At the DFT (r2SCAN) level, Ca4H5(NH)(NH2) (space group Cm) shows a clamped-ion permittivity ε∞ computed with the r2SCAN functional of 3.69.
According to r2SCAN+rVV10, SrMgMo6S8 (space group P1) has a calculated energy gap of 1.5 eV.
According to hybrid DFT (HSE06), GaTeBr (space group Pnnm) has a calculated minimum direct energy gap of 2.92 eV and a calculated E_gap with SO coupling of 2.65 eV.
According to r2SCAN+rVV10, against HSE06's band edges, interstitial H in Cd3ZnTe4 (space group I-42m) has a position of the defect's donor level below E_CBM of 0.68 eV, an acceptor energy level EA measured from the top of the valence band of 1.03 eV, a trap depth of the deepest defect level, relative to the nearest band edge of 0.68 eV and an E_f(H_i⁺, EF = E_VBM) of 1.09 eV.
According to r2SCAN+rVV10, RbAuSe3 (space group C2/c) has a net spin moment of 0.0 μ_B/atom.
At the r2SCAN, with faces that a learned potential relaxed and DFT didn't level, MgVSi2O6 (space group C2/c) shows an E_f (5 nm NP, from slabs relaxed by MLIP, not DFT) of -2.756 eV atom⁻¹.
At the r2SCAN+rVV10 level, a (1 1 0) slab of Cs2PdBi2 (space group Cmce) (remark: perhaps lowered by a distortion) shows a surface energy per unit area of 0.3 J/m^2.
At the r2SCAN+rVV10 level, Ta2HS (space group P4/nmm) shows a compression modulus of 146 GPa.
At the r2SCAN+rVV10 level, CdSnF6 (space group R-3) shows a ΔHf of -2.7 eV atom⁻¹.
According to DFT (r2SCAN), a (0001) slab of KCdP (space group P6_3/mmc) has an E_vac − E_VBM of 1.4 eV.
At the DFT (r2SCAN) level, NiPd2Pt2 (space group I4/mmm) shows a modulus of rigidity of 83 GPa and a tensile modulus of 220 GPa.
At the DFT (r2SCAN) level, HgZn2Al3 (space group P6_3/mmc) shows a ΔHf of 0.1 eV atom⁻¹.
According to DFT (r2SCAN), Ca2Bi2O7 (space group Pnma) (remark: no self-trapped carrier was found) has an EST (electron) of 0.00 eV.
According to r2SCAN+rVV10, CuMgBeInTe4 (space group I-4) has a theoretical density of 5.25 g/cm³, a ΔE vs. competing phases of 25 meV per atom and a cohesive energy Ec of 3.33 eV atom⁻¹.
At the DFT (r2SCAN) level, RaBaWO5 (space group Pnma) shows an average volume per atom of 16 Å³ per atom.
At the DFT (r2SCAN) level, ordered Mg0.5Cd0.5Zr8C4Te3 (space group Pm) shows a theoretical density of 6.97 g/cm³, a cohesive energy Ec of 6.18 eV atom⁻¹ and a Fermi-level density of states of 0.269 per eV per atom.
According to r2SCAN+rVV10, CuBi (space group Pmma) has a ΔHf of 0.1 eV atom⁻¹.
According to DFT (r2SCAN), a (10-10) slab of Zn3Ga2N4 (space group P6_3/mmc) has a surface energy per unit area of 1.6 J/m^2.
At the r2SCAN+rVV10 level, Tm4MgC2S2Br2 (space group P-3m1) shows a ΔHf of -1.6 eV atom⁻¹.
According to DFT (r2SCAN), ScBO3 (space group C2/c) has an average volume per atom of 9 Å³ per atom. When ScBO3 (R-3c) is measured, the volume is 9.93 Å³/atom (diffraction).
At the DFT (r2SCAN) level, Ti6C5 (space group C2/m) shows a modulus of rigidity of 173 GPa and a tensile modulus of 408 GPa.
At the r2SCAN+rVV10 level, a (1 0 0) slab of ZrSn2N4 (space group Imma) shows a surface energy per unit area of 2.0 J/m^2.
At the TASK level, LaY3Hf2Ta2N10 (space group Pm) shows a calculated energy gap of 0.8 eV.
According to hybrid DFT (HSE06), Y3ScO6 (space group R3) has a calculated energy gap of 6.2 eV.
According to DFT (r2SCAN), Mo14Al11B14 (space group Cmmm) has a theoretical density of 6.70 g/cm³, a ΔE vs. competing phases of 32 meV per atom, a cohesive energy Ec of 5.70 eV atom⁻¹ and a Fermi-level density of states of 0.28 per eV per atom.
At the r2SCAN+U level, a (01-12) slab of Mg4MnGe3O12 (space group R-3) shows a surface energy per unit area of 1.4 J/m^2.
At the DFT (r2SCAN) level, MgSnF4 (space group Pnna) shows a ΔHf of -3.1 eV atom⁻¹.
According to DFT (r2SCAN), Sr13La2Cu2Pd2Ti6O35 (space group Cm) has a net spin moment of 0.0 μ_B/atom.
According to DFT (r2SCAN), a (1 0 1) slab of ordered Ba2.5Sr0.5MgSi2O8 (space group P2/c) has a surface energy per unit area of 0.9 J/m^2.
At the revTPSS level, Ni4Ga2AlSi4P (space group P-42m) shows a theoretical density of 5.60 g/cm³ and a Fermi-level density of states of 0.25 per eV per atom.
At the r2SCAN+rVV10 level, ordered LiMg0.5Zn0.5Sb (space group P-4m2) shows a compression modulus of 44 GPa.
At the hybrid DFT (HSE06) level, ZnTi2O2(AsO4)2 (space group P2_1/c) shows a calculated energy gap of 4.9 eV.